| Crystal | Space group | Case | Functional | Remark | Result | experimental value |
|---|---|---|---|---|---|---|
| NiMn | Amm2 | - | PBEsol | - | volume 11 Å3/atom | NiMn (P4/mmm): volume = 11.89 Å³/atom (diffraction) |
| perovskite cesium cadmium fluoride | - | - | r2SCAN | - | volume 18 Å3/atom | - |
| Au3In2 | P-3m1 | +1% uniaxial strain along [11-20] | PBE | - | avg. transverse strain ε_T -0.476 % | - |
| ordered PbTi0.5Zr0.5O3 | Amm2 | - | optB86b-vdW | doubtful: it includes the strain energy of another functional's geometry | formation enthalpy -2.6 eV per atom | - |
| PtPdGa2 | P4/mmm | - | r2SCAN | - | volume 15 Å3/atom | - |
| Hg3SSeTe | P3m1 | on the lattice of Cd3SSeTe | Stillinger-Weber (force field) | without LO-TO splitting | maximum zone-center phonon frequency (no LO-TO splitting) 331 1/cm | - |
| Mn2AgTe4 | Fd-3m | - | PBEsol | - | net spin moment 0.9 μB per atom | - |
| ordered Ge0.5Si2.5N4 | Pm | - | revPBE | - | calculated energy band gap 4.0 eV | - |
| manganese thiochromite | C2/m | - | revTPSS | - | maximum atom-resolved spin moment 3.857 μB | MnCr2S4 (Fd-3m): ordered moment = 4.7 μB (for Mn, at 4.2 K, by neutron diffraction) |
| TiMo7 | C2/m | -1% uniaxial strain along [001] | r2SCAN | doubtful | E_strain 1.176 meV per atom | - |
| ordered NiGe0.5Si0.5 | P2_1/m | -1.6% biaxial strain in the (100) plane | PBEsol | - | distance from germanium to the furthest atom in its first coordination sphere 2.774 Å; ε_⊥ (normal to the (100) plane) 1.990 % | - |
| tungsten phosphide | P6_3/mmc | - | WC | - | DOS within ~0.2 eV of E_F 0.374 states/eV per atom; mean Fermi velocity ⟨v_F⟩ 6.868 10⁵ m/s | - |
| ordered CoGe0.5Si0.5 | Pmn2_1 | - | PBEsol | - | formation enthalpy -0.4 eV per atom | - |
| luzonite-type In0.25Ga0.75As | - | - | HSE06+D3(BJ)-ATM | - | calculated E_g^dir 0.981 eV | In0.25Ga0.75As (alloy, F-43m): band gap = 1.18 eV (film, strained on GaAs, optical measurement) |
| V2Si | P6_3/mmc | - | LDA | doubtful: it includes the strain energy of another functional's geometry | formation enthalpy -0.4 eV per atom | - |
| Li2ZnNbO4 | P-6m2 | - | PBE | - | formation enthalpy -2.0 eV per atom | - |